{"formula": "chalcopyrite zinc tin arsenide", "xc": "Hartree-Fock", "calculated maximum bandgap in the neighbourhood of the Fermi energy [eV]": 6.392, "calculated HOMO-LUMO gap [eV]": 6.392, "experimental value": "band gap = 0.7 eV (polycrystal, thermal gap from Arrhenius slope of high-temperature conductivity)"}
{"formula": "AgIn", "sg": "P6/mmm", "case": "Li substituting for Ag, 1 in 18", "xc": "HSE06", "near-Fermi-level density of states (DOS, window half-width ≈ 0.4 eV) [states/eV per atom]": 0.322}
{"formula": "Pd2NiSn4", "sg": "R-3m", "case": "(11-20) surface, 10.5 Å film", "xc": "HSE06", "WF [eV]": 4.53}
{"formula": "Mg2SSe", "sg": "I-42d", "case": "(110) surface, 6.1 Å film", "xc": "PBEsol", "ionisation energy [eV]": 6.00}
{"formula": "Cd3ZnS3Te", "sg": "Pm", "xc": "HLE17", "me* [m_0]": 0.20}
{"formula": "tetragonal CaTi2In4", "sg": "I4/mmm, No. 139", "xc": "HSE06", "stiffness matrix element C33 [GPa]": 130.2, "stiffness matrix element C44 [GPa]": 41.62, "ω_max(Γ) of the simulation cell [cm-1]": 204.6, "Hill-averaged Poisson ratio": 0.263, "aggregate compressional wave velocity VP [km s⁻¹]": 4.543, "polycrystalline transverse sound velocity [km s⁻¹]": 2.577}
{"formula": "tetragonal Ru3RhAl4", "sg": "P4/mmm, No. 123", "case": "substitutional zinc impurity at the aluminum site (next to 4 Rh and 4 Ru), 1 in every 16 substituted", "xc": "TM", "near-Fermi-level density of states (DOS, window half-width ≈ 0.4 eV) [states/eV per atom]": 0.614}
{"formula": "tetragonal NbIr2 (101) surface", "sg": "I4_1/amd, No. 141", "case": "thickness t = 7.7 Å", "xc": "PBEsol", "near-Fermi-level density of states (DOS, window half-width ≈ 0.2 eV) [states/eV per atom]": 0.792}